Computed values

1. Ba2SrReO6 [C2/m, no. 12], (010) surface plane, 8.9 Å film: HSE06 hybrid DFT (remark: doubtful: the average over energy may be far from the value at the Fermi level itself, and can even change the other way) density of states within about 0.2 eV of the Fermi level 0.292 states/eV per atom
2. YSc2In3N6 [Cm, no. 8], neutral Sc vacancy (V_Sc) (site 1 of 2), 24-atom cell: HSE06 hybrid DFT computed widest gap near the Fermi level 0.662 eV, computed gap between filled and empty levels 0.000 eV, net spin moment of the cell 3 μB, largest spin moment on one atom 0.365 μB
3. TiNbMoS6, 2D sheet: SCAN formation energy -1.1 eV per atom
4. post-perovskite calcium tin oxide: rigid-ion Morse (force field) volume 12 Å³ per atom [observed: CaSnO3 (Pm-3m): volume 10.97 Å³/atom (diffraction)]
5. MnNiP [P4/nmm, no. 129], (100) surface plane, 8.4 Å film: r2SCAN meta-GGA density of states within about 0.2 eV of the Fermi level 0.554 states/eV per atom, spin polarisation near the Fermi level -4.02 %, largest spin moment on one atom 3.921 μB
6. Pb2HgS3 [C2/m, no. 12], (100) surface plane, 6.0 Å film: DFT-LDA ionization potential 4.7 eV
7. Fe12CoNi3 [Pm-3m]: EAM (force field) transverse speed of sound in a polycrystal 2.873 km/s, elastic Debye temperature 422.6 K
8. Pb4Sn2Se5Te [P3m1], neutral Se vacancy (site 5 of 5), 36-atom cell, from the pure elements: GGA-PBEsol (remark: doubtful) formation energy 2.0 eV
9. K2CdSnS4 [C2, no. 5], (100) surface plane, 14.2 Å film: GGA-PBEsol electron affinity 3.9 eV
10. Cu2SnCl6 [R3], O substituting for Cl (site 2 of 2), 1 in 24: r2SCAN+D3(BJ) substitution energy 0.8 eV
11. La8P3NTe4 [R-3m], neutral P-on-Te antisite (site 2 of 2), 32-atom cell: r2SCAN meta-GGA density of states within about 0.4 eV of the Fermi level 0.381 states/eV per atom
12. LaPd4Hg [F-43m]: GGA-PBEsol formation energy -0.6 eV per atom
13. spinel Yb2FeS4: r2SCAN meta-GGA density of states within about 0.4 eV of the Fermi level 0.945 states/eV per atom, spin polarisation near the Fermi level 15.43 %, largest spin moment on one atom 3.684 μB
14. SrCa5O6 [C2/m, no. 12], Na atom occupying a Ca lattice site (Na_Ca) (site 1 of 3), 1 in 15: HSE06 hybrid DFT computed widest gap near the Fermi level 5.034 eV, computed gap between filled and empty levels 0.000 eV, largest spin moment on one atom 0.331 μB
15. PrC3O6H3 [R3m, no. 160]: GGA-PBEsol computed widest gap near the Fermi level 1.945 eV, computed gap between filled and empty levels 0.147 eV
16. BiSb3Te6 [Imm2, no. 44], (100) surface plane, 8.7 Å film: r2SCAN meta-GGA (remark: doubtful: the cells may differ in a second way, such as a distortion that only some of them made, so their differences needn't come from the stated change) surface energy 0.1 J/m²
17. YSc7N8 [Fm-3m, no. 225], neutral Y antisite on the Sc site (Y_Sc) (site 1 of 2), 32-atom cell, from the pure elements: PET-OMat-S (machine-learned potential) formation energy 0.7 eV
18. Au3Ag2In4 [P3m1, no. 156], (11-20) surface plane, 6.7 Å film: WC (remark: doubtful: it includes the strain energy of another functional's geometry) surface energy 0.9 J/m²
19. Sc3NiZn2 [Cmmm, no. 65], (010) surface plane, 13.7 Å film: r2SCAN meta-GGA (remark: doubtful) density of states within about 0.2 eV of the Fermi level 0.703 states/eV per atom
20. TiV2N [P4/nmm, no. 129], (100) surface plane, 4.5 Å film: PBEsol+DMFT largest lasting moment of a d shell in the paramagnet 0.573 μB, largest instantaneous moment of a d shell 2.042 μB, mass enhancement of the quasiparticles 1.423
21. 1T-titanium(IV) sulfide [P-3m1, no. 164], Zr atom occupying a Ti lattice site (Zr_Ti), 1 in 9: r2SCAN+rVV10 lattice constant a 3.443 Å, lattice constant c 5.759 Å, mean distance from the doped site to its 6 nearest neighbours 2.529 Å, change in volume per atom 2.227 %
22. BaInGe [P3m1], (11-20) surface, 11.4 Å film: DFT-LDA work function 3.6 eV
23. Ga5Al3As8 [P1, no. 1], neutral Li interstitial defect (Li_i), 32-atom cell, from the pure elements: PET-OMat-S (machine-learned potential) formation energy -0.2 eV
24. Hf2CSn [R-3m, no. 166], Zr atom occupying a Hf lattice site (Zr_Hf), 1 in 14: MS1 density of states within about 0.4 eV of the Fermi level 0.445 states/eV per atom